Computed values

When the CoPtAl2(110) surface [P4/mmm] (6.4-Å-thick slab) is calculated with DFT-LDA (remark: doubtful), the vacuum work function is 5.00 eV.
When an atomically thin sheet of Bi3SbSeTe5 [Cm] (number of layers: 1) is calculated with DFT-LDA (remark: doubtful: it includes the strain energy of another functional's geometry), the formation enthalpy is -0.13 eV per atom.
When Ge4STe2Se [Pm] is calculated with DFT-LDA (remark: doubtful: the gap is so narrow that the bands may be inverted), the reciprocal of the direction-averaged inverse hole effective mass is 0.384 mₑ.
We ran DFT (PBE) on ordered Hf0.25Zr0.5Ti0.25N [R3m] and found that its DOS within ~0.4 eV of EF is 0.358 states/eV per atom.
We ran SevenNet-l3i5 (machine-learned potential) on Vac_S× (next to 3 V) in MoVS4 [P-6m2] (24-atom cell, chemical potentials of the pure elements) (remark: doubtful: it includes the strain energy of another functional's geometry) and found that its defect formation energy is 1.61 eV.
We ran DFT (PBE) on rocksalt YS [Fm-3m] and found that its cell volume per atom is 21.1 Å³ per atom. When it is measured, the volume is 20.65 Å³/atom (diffraction).
We ran rev-vdW-DF2 on an atomically thin sheet of CdGeSe2 [R3m] (number of layers: 1) and found that its average nearest-neighbor distance ⟨dNN⟩ is 2.606 Å, its thickness between the outermost atoms is 4.855 Å and its lattice constant a is 4.134 Å.
We ran DFT (PBEsol) on Sb_Zn (site 3 of 6) in Zn6S4SeTe [P3m1] (1 out of 18) (remark: doubtful: the moment doesn't fit the electron count, so bands are partly filled on this k-mesh) and found that its theoretical max. energy gap near EF is 0.325 eV and its theoretical energy of the lowest unoccupied state relative to the highest occupied state is 0.000 eV.
We ran SCAN on Pt3Ag2Au [P4/mmm] (remark: doubtful) and found that its DOS within ~0.4 eV of EF is 0.694 states/eV per atom.
We ran PET-OMat-S (machine-learned potential) on HfSi2N4 [I-42d] and found that its formation enthalpy is -1.20 eV per atom.
We ran HSE06@PBE on the ordered Ga0.8Al0.2As(010) surface [Cm] (4.0-Å-thick slab) and found that its electron affinity χ is 3.38 eV.
We ran PBE+D3(BJ) on LaCu2 [P6/mmm] and found that its DOS within ~0.2 eV of EF is 0.617 states/eV per atom and its mean magnitude of the group velocity on the Fermi surface is 5.372 10⁵ m/s.
When the (11-20) surface of SiGe [P-6m2] (9.8 Å film, hydrogen-capped) is calculated with PBEsol0, the E_vac − E_VBM is 5.28 eV.
When an atomically thin sheet of Mg2CaCl6 [C2/m] (2-layer slab) is calculated with optB88-vdW, the theoretical smallest direct gap is 5.413 eV.
We ran DFT (PBE) on Co_Ru in LaRu2P2 [I4/mmm] (1 out of 10) and found that its DOS within ~0.4 eV of EF is 0.525 states/eV per atom.
When the PbSn(100) surface [Pmma] (4.7-Å-thick slab) is calculated with SevenNet-l3i5 (machine-learned potential), the surface energy σ is 0.15 J/m2.